Computed values

Crystal	Symmetry	experiment	Method	Volume [Å³/atom]
Ac2MnPoO6	Fm-3m	-	PBE+U	15.6
Sr2MnPoO6	P21/c	-	r²SCAN+U	13.3
NaCl-type HoTe	-	volume 27.67 Å³/atom (diffraction)	r2SCAN	28.5
Mn3O5	C2/m	-	r²SCAN+U	11.3
AgTaCl7	P-1	-	r²SCAN+rVV10	27.1
HfInB	P-3m1	-	r2SCAN	16.3
UTc2Sb	Fm-3m	-	PBE	18.4
Na7Fe6O13	R-3	-	r²SCAN+U	11.2
ThScSi	I4/mmm	-	r2SCAN	24.1
WOCl4	I4	volume 23.94 Å³/atom (diffraction)	r2SCAN	25.2
ScTiN2	I41/amd	-	r2SCAN	10.3
Co2NiSi6	P-3m1	-	PBE	12.9
cubic double perovskite Ba2MgOsO6	-	-	r2SCAN	13.2
alpha-MnO(OH)	-	volume 8.72 Å³/atom (diffraction)	r²SCAN+rVV10	8.6
LaFeNiGe2	I-4m2	-	r2SCAN	17.8
CdSiAs2	P-4m2	-	r2SCAN	24.0
Sr2CrCl6	C2/m	-	r²SCAN+rVV10	26.5
Na5Fe6Ge2As4	Cmm2	-	r2SCAN	19.8
MnWCl5	P-6	-	r²SCAN+U	31.0
EuTaN2	Fd-3m	-	r2SCAN	12.7
Fe8N	I4/mmm	-	r2SCAN	11.2
CsSr2Br5	I4/mcm	-	r²SCAN+rVV10	33.8
CaLa2Al	Cmcm	-	r2SCAN	36.6
elpasolite Cs2NaLaCl6	Fm-3m	-	HSE06	34.2
RbGeCl3	R3c	RbGeCl3 (P21/m): volume 30.86 Å³/atom (diffraction)	rev-vdW-DF2	29.5
MnPtI6	R-3	-	r²SCAN+U+rVV10	33.1
KHSiO3	Cmce	volume 13.10 Å³/atom (diffraction)	r²SCAN+rVV10	12.7
tetragonal CsN3	-	-	r2SCAN	21.8
LiB2N2	C2/m	-	r2SCAN	8.9
vacancy-ordered double perovskite Rb2PtBr6	Fm-3m	-	PBE	34.6
EuCo5P3	Cmcm	-	PBE	13.0
KLu2F7	Cmmm	-	PBE	16.8